Sn2Nb [Fddd] (ε_[010] = +0.5%, uniaxial) was studied in DFT (LDA), where its electronic density of states near the Fermi level (within about 0.4 eV) equals 0.519 states/eV per atom, its elastic strain energy equals 0.229 meV/atom and its stress along the uniaxial loading direction (positive for tension) equals 0.688 GPa.

Mg2H2GeO5 [Imm2] was studied in PBE+D3(BJ), where its volume per atom equals 12.5 Å^3/atom.

Al4Ga4P7As [P3m1] (+1% axial strain along [0001] at fixed cross-section) was studied in PBE0@PBE, where its theoretical energy band gap equals 2.48 eV.

ZrTi3Si4 [Pm] (-0.5% biaxial strain in the (001) plane) was studied in DFT (r2SCAN), where its a equals 5.059 Å, its lattice parameter b equals 3.656 Å, its unit cell dimension c equals 6.681 Å, its calculated density equals 4.665 g/cm^3, its nearest-neighbor distance averaged over all atoms equals 2.500 Å and its smallest first-neighbour distance of titanium equals 2.562 Å.

Within DFT (PBE), ZnCdMgO3 [Imm2] (ε_[100] = +1.5%, uniaxial) (remark: doubtful) is found to have an ε(0) of 9.9.

Within HSE06@PBE, rock-salt strontium monoselenide is found to have a theoretical energy band gap of 3.17 eV. In experiments on it, the band gap is 3.81 eV (NaCl type, single crystal, 2 K, indirect, X conduction band to Γ valence band).

anti-NiAs-type niobium(III) nitride was studied in DFT (PBEsol), where its electronic density of states near the Fermi level (within about 0.4 eV) equals 0.318 states/eV per atom.

BaSr2Ti3O9 [Cmmm] was studied in DFT (PBE), where its electron band mass equals 0.59 mₑ.

PdHf2 [I4/mmm] (lattice fixed to that of Hf2Cu) was studied in DFT (PBEsol) (remark: doubtful: the cell isn't fully relaxed), where its electronic density of states near the Fermi level (within about 0.2 eV) equals 1.579 states/eV per atom and its average vF equals 2.647 10⁵ m/s.

GeSi3O8 [P312] (P312-ordered, unlike-pair fraction 38%) was studied in PBE0, where its theoretical energy band gap equals 7.20 eV.

Within HSE03, KNaMg2As2 [P4mm] (-1.5% biaxial strain in the (100) plane) is found to have a theoretical direct band gap of 1.564 eV.

Within SevenNet-l3i5+D3(BJ) (machine-learned potential), wurtzite indium mononitride [P63mc] (+3% (10-10) biaxial strain, out-of-plane dimension fixed) is found to have a lowest Γ-point phonon frequency excluding acoustic modes (imaginary reported as negative) of 84.72 cm⁻¹.

GaAlIn4PAs5 [Cm] was studied in PBEsol+D3(BJ), where its volume per atom equals 25.4 Å^3/atom.

boron monophosphide [F-43m] (lattice fixed to that of BAs) was studied in HSE06@PBE, where its theoretical direct band gap equals 4.106 eV. In the lab, BP (F-43m) shows a smallest direct gap of 4.25 eV (film, photo- and electroreflectance).

Within MACE-MPA-0+D3(BJ) (machine-learned potential), CdGa2S4 [Fd-3m] (-1.2% uniaxial strain along [001]) is found to have a volume per atom of 19.8 Å^3/atom. Experimentally, unstrained CdGa2S4 (I-4) has a volume of 22.37 Å³/atom (diffraction).

Pb4NiCr3 [P-3m1] was studied in DFT (LDA) (remark: doubtful: it includes the strain energy of another functional's geometry), where its formation energy equals 0.57 eV per atom.

TiHfSr3O7 [I4mm] was studied in DFT (PBEsol), where its electron band mass equals 0.65 mₑ.

PbCu2PAs [P4mm] was studied in DFT (PBE), where its volume per atom equals 21.4 Å^3/atom.

TiSiC2 [R3m] (+2% uniaxial strain along [0001], other dimensions held) was studied in PET-OMat-S (machine-learned potential), where its lowest Γ-point phonon frequency excluding acoustic modes (imaginary reported as negative) equals 160.6 cm⁻¹.

Within GFN1-xTB (tight binding), zinc-blende InAs [F-43m] (-1% biaxial strain in the (001) plane) (remark: without LO-TO splitting) is found to have a highest optical phonon frequency at Γ of 232 cm⁻¹. When unstrained InAs (F-43m) is measured, the highest zone-centre phonon is 217 cm⁻¹ (at room temperature, by Raman scattering).

Within PBE+D3(BJ), ReVS3Se [P3m1] (lattice fixed to that of MoReS3Se) is found to have an electronic density of states near the Fermi level (within about 0.2 eV) of 0.674 states/eV per atom, a spin polarization P close to the Fermi level of -3.45 % and a maximum atom-resolved spin moment of 0.585 μB.

MoZrN2 [P-3m1] was studied in r2SCAN+rVV10 (remark: doubtful: it includes the strain energy of another functional's geometry), where its formation energy equals -1.06 eV per atom.

BaSrHfZrO6 [P4/nmm] was studied in HSE06@PBE, where its theoretical energy band gap equals 5.27 eV.

Cd6S3Se2Te [P4/mmm] was studied in DFT (PBE), where its a equals 4.034 Å, its unit cell dimension c equals 17.10 Å, its calculated density equals 6.301 g/cm^3, its nearest-neighbor distance averaged over all atoms equals 2.789 Å, its smallest first-neighbour distance of sulfur equals 2.792 Å and its maximum distance from S to its first-shell neighbors equals 2.960 Å.

Within optB88-vdW, AlInNAs [R3m] (remark: doubtful: it includes the strain energy of another functional's geometry) is found to have a formation energy of -0.50 eV per atom.

NaInO2 [R-3m] was studied in DFT (PBEsol), where its theoretical energy band gap equals 1.99 eV. In experiments on it, the band gap is 3.9 eV (rhombohedral delafossite, powder, diffuse reflectance spectroscopy).

sodium tetrafluoroscandate [P-6] (+1% biaxial strain parallel to (11-20)) was studied in DFT (PBEsol) (remark: doubtful), where its electron band mass equals 6.70 mₑ.

Within GFN1-xTB (tight binding), GeSi7 [I-42m] (-1.5% biaxial strain parallel to (001)) is found to have a theoretical energy band gap of 0.20 eV.

Within DFT (PBEsol), tin antimonide [Pmna] (-1% biaxial strain parallel to (001)) is found to have a volume per atom of 27.4 Å^3/atom. Experiment gives unstrained SnSb (Fm-3m) a volume of 28.79 Å³/atom (diffraction).

magnesium titanium trioxide [R-3c] (12 GPa) was studied in DFT (PBEsol), where its volume per atom equals 9.6 Å^3/atom. As measured, MgTiO3 (R-3) at ambient pressure has a volume of 10.26 Å³/atom (diffraction).

Bi2Y2PCl [P3m1] was studied in PBE+D3(BJ), where its formation energy equals -0.79 eV per atom.

Within CHGNet 0.3.0+D3(BJ) (machine-learned potential), Rb12IClBr10 [C2/m] (1.5 GPa) is found to have a volume per atom of 32.9 Å^3/atom.